α-NaVO₃ [C2/c] | PBE+U | formation energy -2.41 eV per atom; vs measured: formation enthalpy = -1150 kJ/mol
K2NiF4-type Sr₂TiO₄ | optB88-vdW | formation energy -3.38 eV per atom; vs measured: formation enthalpy = -2287.4 kJ/mol, or -3.3868 eV/atom (298 K)
A15 V₃Ga [Pm3̄n] | r2SCAN | formation energy -0.25 eV per atom
Th3P4-type La₃Te₄ | r2SCAN0 | formation energy -2.01 eV per atom
antifluorite Na₂O | r2SCAN | formation energy -1.36 eV per atom; vs measured: formation enthalpy = -99 kcal/mol, or -1.43 eV/atom (298 K)
Tl₂CeP₂S₇ [P2₁/c] | rVV10 | formation energy -0.78 eV per atom
Sc₅Ga₃ [P6₃/mcm] | PBE+D3 | formation energy -0.55 eV per atom; vs measured: formation enthalpy = -475 kJ/mol (give or take 0.021, by high-temperature direct synthesis calorimetry)
CoSn-type RhPb | RPBE | formation energy -0.06 eV per atom; vs measured: formation enthalpy = -33 kJ/mol (high-temperature direct synthesis calorimetry)
double perovskite Ca₂AlTaO₆ | r2SCAN, corrected for spin-orbit coupling | formation energy -3.36 eV per atom
Ba4Ga4SnSe12 [P-421c] | r2SCAN+D3 | formation energy -1.40 eV per atom
delta-AuSn [P6₃/mmc] | PBEsol | formation energy -0.20 eV per atom; vs measured: formation enthalpy = -30.5 kJ/mol (hexagonal, 298 K)
CsPbI₂Br [Pnma] | LDA | formation energy -1.09 eV per atom
CaZnOS [P6₃mc] | optB86b-vdW | formation energy -2.01 eV per atom
orthorhombic WTe₂ | r2SCANh | formation energy -0.14 eV per atom; vs measured: formation enthalpy = -0.131 eV/atom (single crystal, 298.15 K, fluorine combustion calorimetry)
Rh₂TiSn [I4/mmm] | vdW-DF2 | formation energy -0.56 eV per atom
SrMgF4 [P21] | vdW-DF-cx | formation energy -3.81 eV per atom
D019 YAl₃ | vdW-DF2 | formation energy -0.46 eV per atom; vs measured: formation enthalpy = -186 kJ/mol (give or take 0.019, at 298 K, by high-temperature Calvet calorimetry)
cristobalite-like BPO₄ | HSE06 | formation energy -2.42 eV per atom
AlOCl [Pmmn], at the r2SCAN+rVV10 geometry | RPA | formation energy -2.71 eV per atom; vs measured: formation enthalpy = -794.8 kJ/mol (powder, 298 K, solution calorimetry)
cubic SiB₆ | MS2 | formation energy 0.51 eV per atom; vs measured: SiB6 (phase not stated): formation enthalpy = -117 kJ/mol
Fe₃Al₂Si₄ [Cmcm] | r2SCANh | formation energy -0.10 eV per atom
L12 ScAl₃ | PBE+D3 | formation energy -0.48 eV per atom; vs measured: formation enthalpy = -174 kJ/mol (L12 ordered cubic, 300 K)
tetragonal CsAuI₃ perovskite | r2SCAN+rVV10 | formation energy -0.82 eV per atom
hexagonal Pr₂O₃ | B3LYP | formation energy -3.57 eV per atom; vs measured: formation enthalpy = -432.5 kcal/mol, or -3.751 eV/atom (hexagonal, 298 K)
LaAl [Cmcm] | vdW-DF3-opt2 | formation energy -0.43 eV per atom
FeB-type HfSi | r2SCANh | formation energy -0.88 eV per atom; vs measured: formation enthalpy = -142 kJ/mol (298 K)
CeWO₄Cl [Pc] | BLYP | formation energy -2.74 eV per atom
Pb2NbO2(SeO3)2Cl [P21] | r2SCAN+rVV10 | formation energy -1.61 eV per atom
Ca₃Fe₂Si₃O₁₂ garnet | LDA | formation energy -2.87 eV per atom; vs measured: formation enthalpy = -5763.3 kJ/mol (andradite, 298 K, calorimetry and phase equilibria)
SeCl₄ [C2/c] | PET-MAD (a learned potential that was trained on r2SCAN), at its own relaxed structure and not DFT's | formation energy -0.45 eV per atom; vs measured: formation enthalpy = -183.3 kJ/mol (298 K)
Li₂In₂SiSe₆ [Cc] | rVV10 | formation energy -0.72 eV per atom
TiRh3 [Pm-3m] | r2SCAN+D4 | formation energy -0.67 eV per atom